Compound & Symmetry & System & Method & Formation energy [eV/atom] & experimental value \\
\hline
L12 ThRh3 & - & - & DFT-HSE06 & -0.86 & formation enthalpy = -241 kJ/mol (high-temperature direct synthesis calorimetry) \\
L12 ScPt3 & Pm-3m & on the r2SCAN structure & RPA & -1.09 & formation enthalpy = -380 kJ/mol, or -0.98 eV/atom \\
lead tetraborate & Pmn21, no. 31 & - & DFT-PBE & -2.22 & formation enthalpy = -2858 kJ/mol (298 K) \\
klockmannite CuSe & P63/mmc & - & BEEF-vdW, with its ensemble's spread & -0.12 & formation enthalpy = -39.5 kJ/mol, or -0.2047 eV/atom (powder, 298.15 K, calorimetry) \\
antifluorite lithium selenide & Fm-3m, no. 225 & - & MACE-MPA-0 (a learned potential that was trained on PBE), at its own relaxed structure and not DFT's & -1.27 & formation enthalpy = -96 kcal/mol (298 K) \\
CaIrO3 & Cmcm & - & RPBE & -1.50 & - \\
Cu2SnS3 & Cc & - & SCAN & -0.40 & formation enthalpy = -263.8 kJ/mol (powder, measured enthalpy of 2CuS + SnS reaction) \\
CsYCdSe3 & Cmcm, no. 63 & - & r²SCAN+D4 & -1.60 & - \\